Within TPSS, Sr5Sb2PO12 (P-1, No. 2) (remark: doubtful: it includes the strain energy of another functional's geometry) is found to have an enthalpy of mixing ΔH_mix from the P-1 end members Sr5Sb3O12 and Sr5P3O12 of 88.55 meV/atom.
cubic gallium nitride was studied in PET-OMAD-S (machine-learned potential), where its average volume per atom equals 11.4 Å^3/atom. When GaN (P63mc) is measured, the volume is 11.52 Å³/atom (diffraction).
A sheet of Bi2Sb2SeTe5 (Pm) (1 layer) was studied in LDA (remark: doubtful), where its mh* (harmonic average over directions) equals 0.572 m0.
The (10-10) surface of wurtzite aluminum nitride (P6_3mc, No. 186) (d_slab = 5.4 Å) was studied in HSE06@PBE, where its VBM depth below vacuum equals 6.59 eV. As measured, AlN (P63mc) has an ionisation energy of 9.5 eV (air-exposed epitaxial film, unchanged after sputter and anneal, synchrotron ARUPS).
Within PBEsol, W3MoGeSi7 (Cm, No. 8) is found to have a cell length a of 12.45 Å, a b lattice parameter of 3.214 Å and a lattice parameter c of 8.493 Å.
Within PBEsol, a neutral Cd_{Ti} center (site 1 of 2) in MgCdTi2O6 (R3, No. 146) (supercell of 40 atoms) is found to have a mean outward displacement of first-shell atoms from the defect site of 0.188 Å and a displacement d_max of the most displaced host atom of 0.242 Å.
The (001) surface of Na4SnS4 (sodium tetrathiostannate) (P-42_1c, No. 114) (d_slab = 3.5 Å) was studied in r2SCAN (remark: doubtful: it includes the strain energy of another functional's geometry), where its specific surface energy equals 0.37 J/m².
A thin film exposing the (110) face of LiZnP (lithium zinc phosphide) (about 14 Å thick, with silver in place of the outermost lithium) was studied in PBE+D3(BJ), where its electron affinity (EA) equals 4.04 eV.
Pb5S3Te2 (R-3m, No. 166) was studied in PBE (remark: doubtful), where its electron effective mass equals 0.13 m0.
Li2AuP (P6_3/mmc, No. 194) was studied in LDA, where its computed VBM–CBM gap equals 0.00 eV.
A neutral Co_{As} center in modderite (cobalt arsenide) (supercell of 32 atoms) was studied in PBE, where its N(E) within ~0.4 eV of EF equals 0.637 states/eV per atom, its spin polarization P close to the Fermi level equals -8.28 %, its net spin magnetization integrated over the cell equals 5.516 μ_B and its largest single-site spin moment (m_max) equals 1.875 μ_B.
The (10-10) surface of hexagonal sodium antimonide (P6_3/mmc, No. 194) (d_slab = 13.9 Å) was studied in PBE, where its mean distance to the closest neighbouring atom equals 3.004 Å, its height difference between the highest and lowest nuclei in the film equals 12.25 Å and its shortest interatomic contact equals 2.877 Å.